| compound | symmetry | case | experiment | theory | remark | result |
|---|---|---|---|---|---|---|
| InGaScAlS6 | R3 | - | - | GGA-PBEsol | doubtful | hole effective mass (harmonic mean over directions) 0.915 m₀ |
| tsumgallite (HGaO<sub>2</sub>) | - | +1.5% uniaxial strain along [010], other dimensions held | - | GGA-PBEsol | - | hole effective mass (harmonic mean over directions) 2.682 m₀; ΔE vs. the undeformed cell 1.515 meV/atom; σ (uniaxial, tension positive) 4.530 GPa |
| ZnCdSn<sub>2</sub>O<sub>6</sub> | Cm | -0.75% uniaxial strain along [001] | - | GGA-PBE | doubtful | hole effective mass (harmonic mean over directions) 1.986 m₀ |
| MgZr<sub>2</sub>O<sub>5</sub> | Cmcm | +1.5% biaxial strain in the (001) plane | - | GGA-PBEsol | doubtful | hole effective mass (harmonic mean over directions) 1.062 m₀ |
| Sc3In3GaN7 | R3m | +2.25% biaxial strain in the (0001) plane | - | GGA-PBEsol | - | hole effective mass (harmonic mean over directions) 0.473 m₀; half-trace of the in-plane stress tensor (compression negative) 9.214 GPa |
| LuGaAl<sub>2</sub>O<sub>6</sub> | R3 | - | - | GGA-PBE | - | hole effective mass (harmonic mean over directions) 1.796 m₀; arithmetic mean of the Voigt and Reuss shear moduli 85.23 GPa; E<sub>Hill</sub> 221.2 GPa; elastic modulus C<sub>11</sub> 338.6 GPa; elastic modulus C<sub>12</sub> 161.3 GPa |
| PbZnSSe | P3m1 | - | - | rev-vdW-DF2 | - | hole effective mass (harmonic mean over directions) 0.208 m₀ |
| Li2TaNbO6 | R3 | - | - | vdW-DF-C09 | - | hole effective mass (harmonic mean over directions) 2.117 m₀ |
| RbYCdN<sub>2</sub> | P222 | +2.4% biaxial strain in the (100) plane | - | GGA-PBEsol | doubtful: the gap is so narrow that the bands may be inverted | hole effective mass (harmonic mean over directions) 2.719 m₀ |
| HfSiC2 | P63mc | - | - | mBJ | doubtful | hole effective mass (harmonic mean over directions) 1.388 m₀ |
| SiO<sub>2</sub> | C2/c | -2.25% uniaxial strain along [100], other dimensions held | - | GGA-PBEsol | doubtful | hole effective mass (harmonic mean over directions) 2.415 m₀ |
| InSe | - | atomically thin sheet, -1.5% biaxial strain in its plane | - | TPSS | - | hole effective mass (harmonic mean over directions) 5.744 m₀; ΔE vs. the undeformed cell 3.676 meV/atom; mean in-plane stress (σ<sub>xx</sub> + σ<sub>yy</sub>)/2 (negative in compression) -0.998 N/m |
| PbAl2Te4 | I422 | - | - | rev-vdW-DF2 | - | hole effective mass (harmonic mean over directions) 0.479 m₀; arithmetic mean of the Voigt and Reuss shear moduli 13.42 GPa; E<sub>Hill</sub> 34.95 GPa; elastic modulus C<sub>11</sub> 36.58 GPa; elastic modulus C<sub>12</sub> 26.71 GPa |
| LaMnBiO | P4/nmm | at 4 GPa | - | GGA-PBEsol | doubtful: the gap is so narrow that the bands may be inverted | hole effective mass (harmonic mean over directions) 0.438 m₀ |
| ferroelectric LiNbO3 | R3c | +1% uniaxial strain along [1-100] | - | GLLB-SC | doubtful | hole effective mass (harmonic mean over directions) 2.594 m₀ |
| tetragonal scheelite NaO<sub>4</sub>I | - | - | - | optB88-vdW | doubtful | hole effective mass (harmonic mean over directions) 4.676 m₀ |
| spinel Sn<sub>3</sub>N<sub>4</sub> | Fd-3m | at 6 GPa | - | GGA-PBEsol | doubtful | hole effective mass (harmonic mean over directions) 0.773 m₀ |
| wolframite-type MgWO4 | P2/c | -3% biaxial strain in the (010) plane | - | GGA-PBEsol | doubtful | hole effective mass (harmonic mean over directions) 1.407 m₀ |
| BaPbZr2O6 | P4/mmm | +3% uniaxial strain along [110] | - | GGA-PBEsol | doubtful | hole effective mass (harmonic mean over directions) 1.536 m₀ |
| Pb<sub>2</sub>HfZrO<sub>6</sub> | I4mm | -2% biaxial strain in the (110) plane | - | r²SCAN | - | hole effective mass (harmonic mean over directions) 0.548 m₀; ΔE vs. the undeformed cell 11.71 meV/atom; half-trace of the in-plane stress tensor (compression negative) -6.621 GPa |
| Li<sub>3</sub>AsO<sub>4</sub> | Pmn2<sub>1</sub> | - | - | GGA-PBE | - | hole effective mass (harmonic mean over directions) 2.990 m₀ |
| Ga<sub>3</sub>AsP<sub>2</sub>O<sub>12</sub> | C2 | - | - | r²SCAN | doubtful | hole effective mass (harmonic mean over directions) 3.551 m₀ |
| BaAg<sub>2</sub>GeS<sub>4</sub> | I-42m | +2% biaxial strain in the (001) plane | - | GGA-PBE | - | hole effective mass (harmonic mean over directions) 0.527 m₀; ΔE vs. the undeformed cell 4.537 meV/atom; half-trace of the in-plane stress tensor (compression negative) 1.484 GPa |
| AlB<sub>7</sub>N<sub>8</sub> | Imm2 | - | - | PBE+D3(BJ) | doubtful | hole effective mass (harmonic mean over directions) 1.259 m₀ |
| YNbO<sub>4</sub> | P-4m2 | at 6 GPa | - | revPBE | doubtful: the k-points may have missed a band edge, or a crossing of bands | hole effective mass (harmonic mean over directions) 1.585 m₀ |
| NaMnAs | P4/nmm | -2.4% biaxial strain in the (110) plane | unstrained NaMnAs (P4/nmm): ordered moment 4.01 μB (powder, for Mn, 14 K, neutron diffraction) | TASK | - | hole effective mass (harmonic mean over directions) 0.466 m₀; largest local spin magnetic moment μ<sub>spin</sub> 3.980 μ_B |
| Cd<sub>3</sub>ZnTe<sub>2</sub>Se<sub>2</sub> | Cmm2 | +1% biaxial strain in the (010) plane, other dimensions held | - | GGA-PBEsol | - | hole effective mass (harmonic mean over directions) 0.096 m₀ |
| Cd3SSe2 | Cm | -1.5% uniaxial strain along [001], other dimensions held | - | GGA-PBEsol | - | hole effective mass (harmonic mean over directions) 0.241 m₀; ΔE vs. the undeformed cell 1.964 meV/atom; σ (uniaxial, tension positive) -1.299 GPa |
| In3PAs2 | I-4m2 | - | - | r²SCAN | - | hole effective mass (harmonic mean over directions) 0.071 m₀; arithmetic mean of the Voigt and Reuss shear moduli 31.01 GPa; E<sub>Hill</sub> 79.66 GPa; elastic modulus C<sub>11</sub> 109.9 GPa; elastic modulus C<sub>12</sub> 26.87 GPa |
| NaLiI<sub>6</sub>O<sub>16</sub> | P-4 | - | - | r²SCAN | doubtful | hole effective mass (harmonic mean over directions) 2.933 m₀ |
| Cd<sub>2</sub>SSe | I2<sub>1</sub>2<sub>1</sub>2<sub>1</sub> | +2% biaxial strain in the (001) plane | - | r²SCAN | - | hole effective mass (harmonic mean over directions) 0.285 m₀; ΔE vs. the undeformed cell 2.596 meV/atom; half-trace of the in-plane stress tensor (compression negative) 0.818 GPa |
| AgGaSSe | Pc | P1 order with 50% unlike pairs | - | RPBE | - | hole effective mass (harmonic mean over directions) 0.290 m₀; energy relative to the ordered I212121 structure 4.841 meV/atom |